Computed values

Task: estimate the GW (G₀W₀@PBE) result for vacancy-ordered double perovskite cesium hexachloroplatinate [Fm-3m].
Answer: calculated energy band gap 4.4 eV
Experimentally, Cs2PtCl6 (Fm-3m) has an optical gap of 2.16 eV (powder).

Q: What does GGA-PBEsol give for a sheet of PtZrS4?
A: The calculated energy band gap is 1.1 eV.

Task: estimate the HSE result for ordered Sn$_{0.125}$Ge$_{0.75}$Si$_{0.125}$ [P3m1] (ε_[0001] = +1.5%, uniaxial) (remark: doubtful: the step to a band edge, which was taken from another method's bands, may not hold here).
Answer: calculated energy band gap 0.0 eV

Q: What does HSE give for BiSbTe$_3$ [R3m] (-2.25% biaxial strain in (0001), no Poisson relaxation)?
A: The calculated energy band gap is 0.3 eV.

Q: What does GGA-PBE give for ScLaSi$_2$O$_7$ [C2] (fixed YScSi$_2$O$_7$ cell)?
A: The calculated energy band gap is 4.9 eV.

Task: estimate the RPBE result for Ba3HfTi2O9 [P4mm] (-1.2% biaxial strain in the (001) plane).
Answer: calculated energy band gap 1.8 eV

Q: What does GGA-PBEsol give for HfSi$_3$O$_8$ [C2/m] (fixed GeSi$_3$O$_8$ cell)?
A: The calculated energy band gap is 3.6 eV.

Task: estimate the HSEsol result for ordered Sc$_{0.5}$In$_{0.5}$N [C2/m].
Answer: calculated energy band gap 2.5 eV